Simulation summary

formula  symmetry  theory  shear modulus G [GPa]  modulus of elasticity [GPa]  measured
CoSn2Ge  Cmce  r²SCAN  51  123  -
Ti4C3Te  P63/mmc  r²SCAN  128  313  -
Na10YSb9Te20  C2/c  r²SCAN  20  49  -
TlSr2MoReTcO12  C2/c  r²SCAN  22  57  -
Mg32CrV7O40  P4/m  r2SCAN+U  107  264  -
Tc3C2  Cmcm  r²SCAN  138  357  -
Ca2Al2SiO7  P21  r²SCAN  55  141  -
ZrSi2N4  P-3m1  r²SCAN  82  193  -
Ta2Fe3AlSb  Pnma  r²SCAN  124  310  -
AlSb  P63mc  r²SCAN  32  81  AlSb (F-43m): shear modulus 31.9 GPa, Young's modulus 83 GPa (polycrystal, 298 K)
LiRh7O12  R3  r²SCAN  83  220  -
RuCuGe2  Pmn21  r²SCAN  61  162  -